DFT results

V-Pt-Ag compound VPt2Ag (space group P4/mmm); PET-OMat-S (machine-learned potential); G_VRH: 68.71 GPa; Hill-averaged Young's modulus: 181.4 GPa; elastic constant C11: 299.4 GPa; elastic constant C12: 84.60 GPa; elastic constant C13: 126.7 GPa; elastic constant C33: 240.0 GPa
sodium silver aluminum sulfide NaAgAl2S4 (space group I-4); GGA-PBEsol; volume: 21.6 A^3/atom
La-Sc-In compound LaSc2In (space group P4/mmm), using the LaY2In cell parameters; r²SCAN (remark: without LO-TO splitting); highest Γ-point phonon frequency: 141 1/cm
Hf-Ag-Cu compound HfAgCu4 (space group F-43m); r²SCAN+SOC; DOS near E_F (about ±0.2 eV): 0.509 states/eV per atom
MgGa2GeN4 (space group I-42m); GGA-PBEsol; electron effective mass m*: 0.19 mₑ
Li-Pt-In compound LiPtIn2 (space group Fm-3m); GGA-PBEsol; minimum optical phonon frequency ω_min at the Γ point (imaginary modes negative): 112.5 1/cm; λ_e-ph: 0.523; 300 K electron mean free path: 11.52 nm
Mg-Zr-Ag compound MgZrAg (space group P63/mmc); r²SCAN; formation energy per atom: -0.07 eV atom⁻¹
Pb3Se4 (space group C2/m); PET-OMAD-S (machine-learned potential); volume: 29.6 A^3/atom
ditin trisulfide (Sn2S3) (space group C2/m); rVV10; volume: 24.2 A^3/atom [expt.: Sn2S3 (Pnma): volume 23.34 Å³/atom (diffraction)]
Ca2N2S (space group C2/c); HSE; formation energy per atom: -1.09 eV atom⁻¹
Pt-Ag-Zn compound PtAg3Zn4 (space group P4/mmm); SevenNet-l3i5 (machine-learned potential); formation energy per atom: -0.19 eV atom⁻¹
In5As2Sb3 (space group R3m); AM05; DOS near E_F (about ±0.2 eV): 0.047 states/eV per atom
tin hafnium oxide SnHfO4 (space group Pmn21); vdW-DF3-opt1; calculated energy gap: 2.29 eV
Tl2Ga2Se3Te (space group R3m), +0.8% isotropic strain within the (0001) plane; r²SCAN+D3(BJ); minimum optical phonon frequency ω_min at the Γ point (imaginary modes negative): 16.99 1/cm
La2TeH4 (space group R-3m); MACE-MPA-0 (machine-learned potential); minimum optical phonon frequency ω_min at the Γ point (imaginary modes negative): 68.56 1/cm
calcium dioxide (CaO2) (space group Pa-3); GGA-PBEsol; minimum optical phonon frequency ω_min at the Γ point (imaginary modes negative): 118.0 1/cm